Computed values

Task: estimate the LDA result for Au3Mg in Pm-3m.
Answer: density of states within about 0.2 eV of the Fermi level 0.298 states/eV per atom, mean Fermi velocity 10.86 10⁵ m/s, shear modulus (Hill average) 32.74 GPa, Young's modulus (Hill average) 91.32 GPa, elastic constant C11 166.7 GPa and elastic constant C12 133.3 GPa

Q: What does HSE06 give for orthorhombic ordered Hf<sub>0.25</sub>Ti<sub>0.75</sub>O<sub>2</sub> in C222, #21?
A: The calculated band gap is 3.73 eV.

Q: What does WC give for rhombohedral ordered Mg<sub>0.5</sub>Zn<sub>0.5</sub>O in R3m, #160 (+1.5% equibiaxial strain in (0001), other strain components zero)?
A: The energy relative to the unstrained cell is 5.008 meV/atom and the mean in-plane stress, positive in tension is 4.229 GPa.

Q: What does HSE03 give for orthorhombic B1 N1 in Fmm2, #42 (under biaxial strain of +4.5% in the (010) plane)?
A: The calculated smallest direct gap is 5.293 eV.
As measured, B1 N1 (hexagonal (layered), P63/mmc) has a smallest direct gap of 6.42 eV (film, 300 K, photocurrent excitation spectroscopy).

Task: estimate the GFN1-xTB (tight binding) result for monoclinic B5 Ga1 N4 P2 in Cm, #8 (2 GPa).
Answer: volume 11.1 Å³/atom

Q: What does PBE give for rhombohedral Al2 La1 O6 Ti1 in R32, #155?
A: The density is 5.353 g/cm³, the mean distance to the nearest neighbour is 1.968 Å, the lattice constant a is 5.260 Å, the lattice constant c is 13.08 Å and the mean distance from the Ti site to its 3 nearest neighbours is 2.045 Å.

Task: estimate the LDA result for rhombohedral Cd6 Se5 Te1 in R3, #146 (+2% strain along [0001], no Poisson relaxation).
Answer: calculated band gap 0.35 eV

Task: estimate the PBEsol result for hexagonal Ir1 Li1 in P-6m2, #187 (remark: doubtful).
Answer: mean Fermi velocity 3.916 10⁵ m/s